Calculated properties

Q: What does r²SCAN+D3(BJ) give for AlCu$_{2}$InO$_{4}$ [P$\bar{3}$m1] (+2% biaxial strain in the (10-10) plane)?
A: The E$_{strain}$ is 10.09 meV per atom and the mean biaxial stress (tension positive) is 6.798 GPa.

Task: estimate the PBE result for MgZnO2 [P3m1] (-1% biaxial strain in the (0001) plane) (remark: without LO-TO splitting).
Answer: ω$_{max}$(Γ) 524 cm^-1

Q: What does MACE-MPA-0 (machine-learned potential) give for Cr$_{2}$NbSi$_{6}$ [C222]?
A: The lowest zone-center optical phonon frequency (negative if imaginary) is 180.8 cm^-1.

Task: estimate the revPBE+D3(BJ) result for Ca$_{2}$Cl$_{7}$K$_{3}$ [I4/mmm].
Answer: ΔE$_{f}$ -2.37 eV/atom

Q: What does PBEsol give for Na$_{2}$NbO$_{6}$Ta [P4/mmm] (-4.5% uniaxial strain along [100])?
A: The theoretical lowest direct bandgap is 2.050 eV.

Task: estimate the r2SCAN result for Cd$_{6}$S$_{3}$Se$_{2}$Te [Cm].
Answer: minimum first-shell distance around S 2.552 Å and longest center-to-vertex distance in the S coordination polyhedron 2.588 Å

Task: estimate the r2SCAN result for BaP$_{2}$Pb$_{2}$ [P$\bar{3}$m1].
Answer: lowest zone-center optical phonon frequency (negative if imaginary) 40.92 cm^-1

Task: estimate the r²SCAN+D3(BJ) result for NbS$_{4}$Se$_{4}$W$_{3}$ [Pm].
Answer: minimum first-shell distance around Nb 2.432 Å and longest center-to-vertex distance in the Nb coordination polyhedron 2.586 Å

Q: What does PBEsol+D3(BJ) give for beta-indium monoselenide [P6$_{3}$/mmc]?
A: The V/N is 28.5 Å^3/atom.

Q: What does MACE-MPA-0 (machine-learned potential) give for Ni$_{2}$Si$_{2}$Y [I4/mmm]?
A: The V/N is 15.2 Å^3/atom.
In experiments on Ni2Si2Y (I4/mmm), the volume is 14.97 Å³/atom (diffraction).

Q: What does GFN1-xTB (tight binding) give for Mo$_{3}$S$_{5}$Se$_{3}$W [P3m1] (-1.6% biaxial strain in the (0001) plane) (remark: doubtful: it relaxed to a cell whose proportions differ from the given one's by over 8%)?
A: The theoretical band-gap energy is 0.84 eV.

Q: What does PBE give for Al3S4 [Fd-3m] (+3.38% shear strain between [001] and [110])?
A: The theoretical band-gap energy is 0.00 eV.

Task: estimate the rev-vdW-DF2 result for Sn3GeO4 [Cm] (+2% uniaxial strain along [001]).
Answer: V/N 17.3 Å^3/atom

Task: estimate the PBE result for Co$_{2}$RuSi [Fm$\bar{3}$m] (remark: doubtful: the cell is unstable against strain in DFT).
Answer: single-crystal elastic constant C11 168.8 GPa, single-crystal elastic constant C12 236.5 GPa and single-crystal elastic constant C44 67.19 GPa

Q: What does PBE give for VW [Cmmm] (-3% biaxial strain in the (001) plane)?
A: The a is 3.005 Å, the unit cell dimension b is 4.317 Å, the c lattice constant is 4.443 Å, the density ρ is 13.53 g/cm3, the mean nearest-neighbour distance is 2.630 Å and the minimum first-shell distance around W is 2.630 Å.

Task: estimate the PBE+D3 result for defect chalcopyrite cadmium gallium selenide [I$\bar{4}$] (+1.5% biaxial strain in the (110) plane).
Answer: theoretical band-gap energy 1.35 eV
Measurements on unstrained CdGa2Se4 (I-4) find a band gap of 2.43 eV.